Computed values

## F2Ge in No. 19
DFT-LDA results
remark: without LO-TO splitting
highest Γ-point phonon frequency: 458 cm-1

## Al3Ga4P3Sb4 in No. 160
DFT (r2SCAN) results
remark: without LO-TO splitting
highest Γ-point phonon frequency: 434 cm-1

## CaMg3P2N6 in P1
DFT (r2SCAN) results
remark: without LO-TO splitting
highest Γ-point phonon frequency: 1020 cm-1

## O3RbTa in No. 148, at the lattice parameters of KTaO3
DFT (r2SCAN) results
remark: without LO-TO splitting
highest Γ-point phonon frequency: 813 cm-1

## ScY4 in No. 87
DFT (PBEsol) results
remark: without LO-TO splitting
highest Γ-point phonon frequency: 161 cm-1

## CTi3 in No. 167, at the lattice parameters of Ti3O
hybrid DFT (HSE06) results
remark: without LO-TO splitting
highest Γ-point phonon frequency: 682 cm-1

## CNVZr in No. 166
SevenNet-l3i5 (machine-learned potential) results
remark: without LO-TO splitting
highest Γ-point phonon frequency: 618 cm-1

## As3Bi2GaIn4 in No. 160
PET-MAD-S 1.6 (machine-learned potential) results
remark: without LO-TO splitting
highest Γ-point phonon frequency: 241 cm-1

## BIn3PSb3 in No. 160, at the lattice parameters of In3BAsSb3
PET-OMat-S (machine-learned potential) results
remark: without LO-TO splitting
highest Γ-point phonon frequency: 498 cm-1

## Ag2CoCu in No. 123
hybrid DFT (HSE06) results
remark: without LO-TO splitting
highest Γ-point phonon frequency: 193 cm-1

## H2HfSe in No. 166, (0001) biaxial strain, ε = -1%
r2SCAN+D3(BJ) results
remark: without LO-TO splitting
highest Γ-point phonon frequency: 1405 cm-1

## Ag2B2S2SeTe in No. 5
DFT (PBEsol) results
remark: without LO-TO splitting
highest Γ-point phonon frequency: 670 cm-1

## Hg4Mg2SSe5 in No. 8, (100) biaxial strain, ε = -0.75%
DFT (r2SCAN) results
remark: without LO-TO splitting
highest Γ-point phonon frequency: 345 cm-1

## SbTiZn2 in No. 119
DFT (PBEsol) results
remark: without LO-TO splitting
highest Γ-point phonon frequency: 226 cm-1

## AsO8SbV2 in No. 3
hybrid DFT (HSE06) results
remark: without LO-TO splitting
highest Γ-point phonon frequency: 965 cm-1

## KRhSe2 in R-3m
DFT-LDA results
remark: without LO-TO splitting
highest Γ-point phonon frequency: 247 cm-1

## Al3As5B2 in No. 160, (10-10) biaxial strain, ε = -1.2%
PET-OMat-S (machine-learned potential) results
remark: without LO-TO splitting
highest Γ-point phonon frequency: 670 cm-1

## Br4InKRb2 in No. 10
DFT (r2SCAN) results
remark: without LO-TO splitting
highest Γ-point phonon frequency: 119 cm-1

## 3R-WS2 in R3m, +4.5% shear strain between [1-100] and [11-20]
rev-vdW-DF2 results
remark: without LO-TO splitting
highest Γ-point phonon frequency: 426 cm-1
measured: unstrained WS2 (P63/mmc): highest zone-centre phonon = 438.3 cm⁻¹ (powder, 300 K, infrared reflectance)

## Mg6LaHf in P4/mmm
DFT (PBEsol) results
remark: without LO-TO splitting
highest Γ-point phonon frequency: 265 cm-1

## orthorhombic CuO2Sr
DFT (r2SCAN) results
remark: without LO-TO splitting
highest Γ-point phonon frequency: 578 cm-1
measured: highest zone-centre phonon = 580 cm⁻¹ (single crystal, polarized far-infrared reflectivity fit)

## Al5BiP3Sb in No. 160, [1-100], [0001] shear strain component = +1.8%
DFT (r2SCAN) results
remark: without LO-TO splitting
highest Γ-point phonon frequency: 443 cm-1

## Cs4PbSb4Sn3 in No. 156, (10-10) biaxial strain, ε = -0.8%
DFT (r2SCAN) results
remark: without LO-TO splitting
highest Γ-point phonon frequency: 161 cm-1

## MoNi5 in P-62m
DFT (PBEsol) results
remark: without LO-TO splitting
highest Γ-point phonon frequency: 299 cm-1

## scheelite-type CaMoO4 in No. 88, ε_[001] = +2%, uniaxial
DFT (PBEsol) results
remark: without LO-TO splitting
highest Γ-point phonon frequency: 878 cm-1
measured: unstrained CaMoO4 (I41/a): highest zone-centre phonon = 877 cm⁻¹ (Raman spectroscopy)

## Mn2CoAl in F-43m
DFT (r2SCAN) results
remark: doubtful: the run may have ended in a false, metastable or unconverged electronic or spin state; without LO-TO splitting
highest Γ-point phonon frequency: 338 cm-1

## wurtzite TeZn, (10-10) in-plane biaxial strain of +2.4%, no out-of-plane cell relaxation
DFT (r2SCAN) results
remark: without LO-TO splitting
highest Γ-point phonon frequency: 166 cm-1
measured: unstrained TeZn (zinc blende, F-43m): highest zone-centre phonon = 177 cm⁻¹ (single crystal, 300 K, off-resonance Raman)

## Cs2Pb2Se4Sr in No. 12, (001) biaxial strain, ε = -0.5%
DFT (r2SCAN) results
remark: without LO-TO splitting
highest Γ-point phonon frequency: 178 cm-1

## NbPd2 in No. 71, (100) biaxial strain, ε = -2%
DFT (PBEsol) results
remark: without LO-TO splitting
highest Γ-point phonon frequency: 218 cm-1

## MoSi2Ti3 in No. 65
DFT (PBEsol) results
remark: without LO-TO splitting
highest Γ-point phonon frequency: 378 cm-1

## CoMoN2 in No. 194, at the lattice parameters of CdMoN2
DFT (PBEsol) results
remark: without LO-TO splitting
highest Γ-point phonon frequency: 533 cm-1

## Ge2NbSc2Zr in No. 115
DFT (PBEsol) results
remark: without LO-TO splitting
highest Γ-point phonon frequency: 278 cm-1